Simulation summary

Crystal & Space group & System & experiment & Functional & Remark & Result \\
\hline
K$_{4}$BrCl$_{3}$ & Pm$\bar{3}$m & - & - & PBEsol & - & calculated density 2.239 g/cm³; average nearest-neighbor distance 3.167 Å; lattice parameter a 6.334 Å; average distance d$_{avg}$ from Cl to the 6 nearest atoms 3.167 Å; average distance d$_{avg}$ from Br to the 6 nearest atoms 3.167 Å \\
AlGaAs$_{2}$ & R$\bar{3}$m & - & - & PBEsol & - & average DOS within approximately ±0.2 eV of the Fermi level 0.502 states/eV per atom; mean Fermi velocity ⟨v$_{F}$⟩ 7.447 10⁵ m/s \\
rock-salt SrSe & Fm-3m & +1.5% uniaxial strain along [001] & unstrained SrSe (NaCl type, Fm-3m): smallest direct gap = 4.47 eV (single crystal, 2 K, direct gap at X point) & optB86b-vdW & - & calculated min. direct gap 2.734 eV \\
TaZr$_{2}$C$_{3}$ & I4/mmm & - & - & optB88-vdW & - & average DOS within approximately ±0.2 eV of the Fermi level 0.234 states/eV per atom \\
alpha-germanium monotelluride & - & at 3 GPa & - & AM05 & - & calculated min. direct gap 0.260 eV \\
NaI & Fm-3m & - & shear modulus = 8.4 GPa, Young's modulus = 21.85 GPa (NaCl structure, polycrystal, 298 K, Voigt-Reuss-Hill average of single-crystal constants, from single-crystal elastic constants), C11 = 29.31 GPa (single crystal, 293 K, ultrasonic), C12 = 8.8 GPa (295 K), C44 = 7.33 GPa (cubic, single crystal), Poisson's ratio = 0.28 & PBEsol & - & G$_{VRH}$ 9.13 GPa; isotropic Young's modulus in the Voigt–Reuss–Hill (VRH) scheme 23.24 GPa; elastic constant C$_{11}$ 35.99 GPa; elastic constant C$_{12}$ 7.57 GPa; elastic constant C$_{44}$ 6.74 GPa; isotropic Poisson ratio (VRH) 0.273 \\
MgCu2-type Zn$_{2}$Zr & - & - & - & PBEsol & - & ρ(300 K) 68 micro-ohm cm \\
SnCu$_{3}$ & P6$_{3}$/mmc & on the lattice of Ni3Sn & - & r2SCAN & - & average DOS within approximately ±0.2 eV of the Fermi level 0.230 states/eV per atom \\
lithium fluoride (LiF) & - & +1.5% uniaxial strain along [001] & unstrained LiF (Fm-3m): band gap = 13.7 eV (single crystal, direct) & PBE & - & calculated min. direct gap 8.599 eV \\
orthorhombic SiS2 & Ibam & -2.4% biaxial strain in the (100) plane & - & HSE06@PBE & - & calculated E$_{g}$ 3.7 eV \\
HfSiC2 & P-4m2 & - & - & PBEsol & - & bulk modulus B$_{0}$ 176 GPa \\
hafnium germanate (HfGeO$_{4}$) & Cmmm & - & - & PBEsol & - & Debye temperature (elastic) 569.5 K \\
nickeline (nickel arsenide) & P6$_{3}$/mmc & - & - & PET-OMAD-S (machine-learned potential) & - & elastic constant C$_{44}$ 53.21 GPa; isotropic Poisson ratio (VRH) 0.364; longitudinal sound speed in the polycrystalline material 5.019 km/s; S-wave velocity of the polycrystalline material 2.320 km/s; Debye temperature (elastic) 323.1 K \\
C54 titanium disilicide & - & at 4 GPa & TiSi2 (face-centred orthorhombic, Fddd) at ambient pressure: band gap = 0 eV (a metal, no gap) & WC & - & calculated E$_{g}$ 0.0 eV \\
CsCl-type RhY & - & - & - & PBEsol & doubtful & ρ(300 K) 7 micro-ohm cm \\
antifluorite lithium sulphide & Fm$\bar{3}$m & -3% uniaxial strain along [111] & - & PBEsol & - & E$_{strain}$ 3.850 meV atom⁻¹; σ (uniaxial, tension positive) -2.551 GPa \\
IrRu & P4/mmm & - & - & MACE-MPA-0 (machine-learned potential) & - & volume per atom 14 Å³/atom \\
Al$_{4}$CuTi & I4/mmm & - & - & EAM (force field) & - & volume per atom 20 Å³/atom \\
InAlP2 & P3m1 & - & - & GFN1-xTB (tight binding) & - & volume per atom 24 Å³/atom \\
NbAs & I41md & - & Debye temperature = 450 K (Weyl semimetal phase, single crystal, calorimetric, thermal relaxation calorimetry) & PBEsol & - & elastic constant C$_{44}$ 92.56 GPa; isotropic Poisson ratio (VRH) 0.272; longitudinal sound speed in the polycrystalline material 6.125 km/s; S-wave velocity of the polycrystalline material 3.427 km/s; Debye temperature (elastic) 440.3 K \\
WMoC$_{2}$ & R$\bar{3}$m & - & - & PBEsol & - & volume per atom 10 Å³/atom \\
ZnCdS$_{2}$ & P$\bar{4}$m2 & at 1 GPa & - & HSE06@PBE & - & calculated min. direct gap 2.564 eV \\
TiTaNb2C4 & I-4m2 & - & - & PBEsol & - & lowest optical phonon frequency at Γ (imaginary shown as negative) 163.3 cm⁻¹; phonon-limited in-plane resistivity ρ$_{ab}$ at room temperature 16.46 micro-ohm cm; phonon-limited resistivity along the c axis at room temperature 23.98 micro-ohm cm; dimensionless electron–phonon coupling λ$_{el}$-ph 0.632; conduction-electron mean free path at room temperature 5.016 nm \\
Al$_{2}$PSb & P$\bar{4}$m2 & on the lattice of Al2PAs & - & PBEsol & - & average nearest-neighbor distance 2.368 Å; mean distance d$_{avg}$ of the 4 nearest atoms from the Sb site 2.515 Å \\